First-principles data

RPA@r2SCAN run on NiAs-type AuSn finished: E_f = -0.1 eV atom⁻¹; vs observed: formation enthalpy -30.5 kJ/mol (at 273 K, by metal solution calorimetry)
r2SCAN+rVV10 run on Cd₄Pb₂Se₅Te in #156, P = 0.5 GPa finished: cell volume per atom = 32 Å³/atom
DFT-r2SCAN run on In₂NAs in #115, -2.4% (001) biaxial strain finished: computed band gap = 0.0 eV
DFT (LDA) run on Ca₂RhCuGa in #44 finished: cell volume per atom = 19 Å³/atom
DFT-HSE06 run on LaScO₂ in #166, P = 12 GPa (remark: without LO-TO splitting) finished: highest phonon wavenumber at q = 0 (without LO–TO splitting) = 679 cm^-1
DFT-PBEsol run on KPt₂As₂ in #139 finished: cell volume per atom = 22 Å³/atom
DFT-r2SCAN run on ZnCd₃Te₃S in #8 finished: direction-averaged hole mass mh (harmonic mean) = 0.247 mₑ
DFT-r2SCAN run on La6IrO12 in R-3, +2.4% uniaxial strain along [0001] finished: lowest zone-centre optic mode frequency (negative when imaginary) = 83.88 cm^-1
DFT-PBEsol run on Cs2GeCl2I2 in I4/mmm finished: computed band gap = 1.5 eV
HISS run on SrFeCoSi₂ in #119 finished: lowest zone-centre optic mode frequency (negative when imaginary) = 144.5 cm^-1
HSE06+D3 run on PdS₂Cl₆ in #2 (remark: without LO-TO splitting) finished: highest phonon wavenumber at q = 0 (without LO–TO splitting) = 524 cm^-1
DFT-PBEsol run on LaYGaSn in #38 finished: compression modulus = 65 GPa
HISS run on La₃FeSb in #99 finished: mean density of states in a window of roughly ±0.2 eV centred on EF = 0.618 states/eV per atom
DFT-PBEsol run on Rb₄SiCN₄ in #12 finished: electron band mass = 0.60 mₑ
DFT-PBEsol run on Sc₂ZrIn in #123 finished: cell volume per atom = 22 Å³/atom
DFT-r2SCAN run on Sc₂O₃ in #114 finished: cell volume per atom = 14 Å³/atom; vs observed: Sc2O3 (Ia-3): volume 11.80 Å³/atom (diffraction)
DFT-HSE06 run on Tl3TeBr in C2/m, -3% biaxial strain in the (100) plane finished: d_max from Tl to its first coordination shell = 4.227 Å, relative change in the (100) interplanar spacing = 3.948 %
DFT-r2SCAN run on NiPtB2 in I-4m2, at 4.5 GPa finished: mean density of states in a window of roughly ±0.2 eV centred on EF = 0.137 states/eV per atom
WC run on Bi₂O₂Se in #139 finished: cell volume per atom = 18 Å³/atom; vs observed: volume 18.49 Å³/atom (diffraction)
DFT-PBEsol run on Er₄PSb₃ in #65 finished: mass density = 8.216 g cm⁻³, mean nearest-neighbour (NN) spacing = 2.927 Å, a-axis lattice constant = 8.702 Å, unit cell dimension b = 12.01 Å, cell parameter along the c axis = 4.121 Å, mean distance d_avg of the 6 nearest atoms from the Er site = 3.002 Å
r2SCAN+rVV10 run on ZrTi₃Se₈ in #166 finished: mean density of states in a window of roughly ±0.4 eV centred on EF = 0.218 states/eV per atom
DFT-r2SCAN run on Mg₂PdSi₂ in #127 finished: mean density of states in a window of roughly ±0.2 eV centred on EF = 0.295 states/eV per atom
PET-OMAD-S (machine-learned potential) run on CaPd2Ga3 in P6/mmm finished: E_f = -0.7 eV atom⁻¹
DFT-PBEsol run on Sr₂GeSiN₄ in #82 finished: C13 = 93.82 GPa, C33 = 125.7 GPa, C44 = 83.87 GPa, Hill-averaged Poisson ratio = 0.278, longitudinal sound velocity vl (polycrystalline) = 6.503 km/s, transverse elastic wave velocity in the polycrystal = 3.606 km/s